Calculated properties

Calculations on TaZn3 (Pm-3m) with r2SCAN meta-GGA yield a cell volume per atom of 14.7 Å³ per atom.

With r2SCAN meta-GGA, we obtain for trigonal Bi$_{2}$SrO$_{6}$ (P-31m) a cell volume per atom of 16.0 Å³ per atom. When it is measured, the volume is 15.77 Å³/atom (diffraction).

With r²SCAN+rVV10, we obtain for Cu2SnSiS4 (P3121) a ρ$_{calc}$ of 4.23 g/cm³, an E$_{compound}$ − E$_{competing}$ phases of 46 meV atom⁻¹ and a cohesive energy E$_{c}$ of 4.11 eV per atom.

With r²SCAN+rVV10, we obtain for rhombohedral Ac$_{2}$K$_{3}$Te$_{4}$I (R-3m) an enthalpy of formation of -1.65 eV per atom.

Calculations on monoclinic TcV$_{2}$O$_{5}$ (C2/c) with r²SCAN+U yield an enthalpy of formation of -2.23 eV per atom.

With r2SCAN meta-GGA, we obtain for tetragonal Co$_{2}$Hf$_{2}$SbAs (I-42d) a total magnetic moment per atom of 0.00 μB per atom.

With r²SCAN+rVV10, we obtain for rhombohedral Cr$_{2}$CuNaSe$_{4}$ (R3m) (remark: the magnetic order is undecided) a total magnetic moment per atom of 0.00 μB per atom.

With r²SCAN+rVV10, we obtain for tetragonal Rb$_{3}$SbO$_{2}$Cl$_{4}$ (P4/mbm) a cell volume per atom of 23.7 Å³ per atom.

Calculations on Na3Mg3As2P (P4/nmm) with r2SCAN meta-GGA yield an enthalpy of formation of -0.78 eV per atom.

With HSE06 hybrid DFT, we obtain for K2SrI4 (I-42d) a computed minimum direct band gap of 4.71 eV.

Calculations on cubic ZrTlF$_{6}$ (Fm-3m) with r2SCAN meta-GGA yield a ρ$_{calc}$ of 3.99 g/cm³ and a cohesive energy E$_{c}$ of 4.78 eV per atom.

With r2SCAN meta-GGA, we obtain for Fe3RhN (P4/mmm) an enthalpy of formation of -0.04 eV per atom.